First-principles data

With RPBE, we obtain for a (0001) slab of 1T-nickel ditelluride (space group P-3m1, #164) an adsorption energy of H by RPBE of 0.62 eV, an adsorption energy of CO by RPBE of -0.01 eV and an adsorption energy of H less that of CO by RPBE of 0.63 eV.
With r2SCAN, we obtain for IrPtSi (space group Pnma, #62) a volume of 14 Å³/atom.
With HSE06, we obtain for ordered Hg₀.₅Zn₀.₅O (space group P6₃/mmc, #194) a calculated band gap of 2.2 eV.
Calculations on CaY₃H₁₁ (space group R3m, #160) with r2SCAN yield an energy of formation of -0.7 eV/atom.
Calculations on Si-face 3C-SiC(111) terminated with 2/3 Br and 1/3 Cl under −2.5% strain with PBEsol yield a grafting energy of 0.173 eV per site.
With our DFT code (PBE), we obtain for NiAl with 6% Pt for Ni an antiphase boundary energy on the glide plane of 644 mJ/m², an antiphase boundary energy on the cross-slip plane of 706 mJ/m² and a change of the lattice constant by the solute of 0.972 %.
Calculations on STF-framework SiGeO₄ at a temperature of 395 K and a pressure of 8 bar with PBE-D3(BJ) yield an energy above the quartz form of 17.8 kJ/mol per T.
With HSE06 defect energies in mass action, we obtain for 4H-SiC with gallium doping of 10^17 cm⁻³ for a growth temperature of 1425 °C and an anion share of 0.8 a supersaturation of -0.551 eV.
Calculations on ordered Mg₀.₅Cd₀.₅Cl₂ (space group P2/m, #10) (ion: Mn2+, site: Mg) with a hybrid's calculation of manganese's light (HSE06 ΔSCF on r²SCAN+U's structure, scaled to measurement) yield an energy of Mn²⁺'s emission of 1.89 eV.
With r2SCAN, we obtain for MgZr₄C₂N₃ (space group P3m1, #156) a density of 5.93 g/cm³, an energy above competing phases of 47 meV/atom, a cohesive energy of 6.83 eV/atom and a states at Fermi level of 0.10 per eV per atom.
Calculations on Cs₃MgH₅ (space group P4/mmm, #123) with r2SCAN yield a calculated band gap of 3.2 eV.
With LDA, we obtain for Hf₁₂Ti₉Mo₄Sn₁₅ (space group P6₃/mcm, #193) a volume of 19 Å³/atom.
Calculations on niobium-doped MoSe₂ containing 50 mol% MoTe₂, with a dopant concentration of 10^20.2 cm⁻³, after growth in 10^−0.5 bar of hydrogen at 675 °C and anion share 0.6 followed by annealing at 650 °C with VASP (PBEsol with hybrid band edges) yield a log10 of the holes per cm³ of 19.52, an acceptor level of 0.128 eV, a log10 of the solubility per cm³ of 20.90 and a supersaturation of -0.241 eV.
Calculations on (Mg, In) co-doped AlN–3% GaN (10^16.2 cm⁻³ Mg, 10^19 cm⁻³ In) grown at 1100 °C and anion share 1 with VASP (PBEsol with hybrid band edges) yield an acceptor level of 1.20 eV.
Calculations on Nb₂WO₆(SeO₃)₂ (space group R-3, #148) (ISPIN = 1) with HSE06+D3 yield a calculated band gap of 3.0 eV.
Calculations on MnV2O7 (space group R-3) with r²SCAN+U yield a density of 2.95 g/cm³ and an energy above competing phases of 8 meV/atom.
Calculations on PdP₂O₆ (space group Pmna, #53) with r²SCAN+rVV10 yield a net moment of 0.0 μB/atom.
With r2SCAN, we obtain for a (001) slab of Ca₃Cu₂Si₂ (space group Imm2, #44) a surface energy of 0.5 J/m2.
Calculations on PtGaSi (space group P4/nmm, #129) with r2SCAN yield a density of 9.74 g/cm³, an energy above competing phases of -17 meV/atom, a cohesive energy of 4.97 eV/atom and a states at Fermi level of 0.31 per eV per atom.
Calculations on Ca2AgSi (space group C2/m) with r2SCAN yield a density of 3.50 g/cm³, an energy above competing phases of 44 meV/atom, a cohesive energy of 3.35 eV/atom and a states at Fermi level of 0.35 per eV per atom.
With HSE06, we obtain for indium tellurate (space group P312, #149) a calculated least direct gap of 2.83 eV.
Calculations on the anion-first MgZnSe₂-on-Ga₃InAs₄ heterojunction at a strain of +0% with HSE06 with PBE spin-orbit shift and PBE potential alignment (remark: positive if it keeps its carrier in the second material) yield a valence band offset of 1.05 eV and a conduction band offset of 0.903 eV.
Calculations on RhPdSb₂ (space group P2₁/m, #11) with BEEF-vdW yield an energy of formation of -0.4 eV/atom.
With r2SCAN, we obtain for LiMgPd (space group Amm2) (no spin) a density of 4.80 g/cm³, a cohesive energy of 2.94 eV/atom and a states at Fermi level of 0.296 per eV per atom.